Calculated properties

YLaAl2Si2 (Imm2) by PET-OMat-S (machine-learned potential) -> heat of formation -0.63 eV/atom
Pt1 Ru1 (P4/mmm, #123), under biaxial strain of +0.8% in the (001) plane by PET-OMAD-S (machine-learned potential) (remark: without LO-TO splitting) -> ω_max(Γ) 202 cm-1
WZ GaAs by GW (G0W0 from PBE) -> calculated bandgap 0.84 eV; vs measured: GaAs (zincblende, F-43m): band gap = 1.43 eV
O6 Sc3 Y1 (R3, #146), uniaxial strain ε = +0.8% along [0001] by PBEsol -> electron effective mass m* 1.58 m₀
GeTe (P63/mmc) by LDA -> D(EF) 0.167 states/eV per atom, average electron speed at the Fermi level 6.304 10⁵ m/s, ΔE relative to the B1 phase 62.30 meV per atom
C2 Ta1 V1 (P4/mmm, #123), external pressure of 5 GPa by PBE -> D(E) averaged from about 0.2 eV below to about 0.2 eV above EF 0.478 states/eV per atom, average electron speed at the Fermi level 5.440 10⁵ m/s
cubic LaAlO3, shear strain of +3.38% between the [001] and [110] directions by PET-MAD-S 1.6 (machine-learned potential) -> strain-induced change in total energy 6.432 meV per atom, shear stress 5.607 GPa
cubic SrRuO3 (Pm-3m) by WC -> net magnetic moment μ 0.37 μB per atom; vs measured: SrRuO3 (orthorhombic perovskite, Pnma): saturation moment per atom = 0.32 μB (single crystal, magnetization)